DFT results

When Zn5NiO6 (space group C2/m, no. 12) is calculated with HSE06 hybrid DFT, the V/N is 9.7 A^3/atom. We ran PBEsol+D3(BJ) on LaCuO2 (space group P63/mmc, no. 194) (-0.5% equibiaxial strain in (0001)) and found that its V/N is 17.2 A^3/atom. In the lab, unstrained LaCuO2 (R-3m) shows a volume of 18.10 Å³/atom (diffraction). We ran DFT (PBEsol) on TiTa2Nb3 (space group P4/mmm, no. 123) and found that its V/N is 17.4 A^3/atom. When NaBO2 (space group I-42d, no. 122) is calculated with MACE-MPA-0 (machine-learned potential), the V/N is 8.8 A^3/atom. As measured, NaBO2 (R-3c) has a volume of 11.08 Å³/atom (diffraction).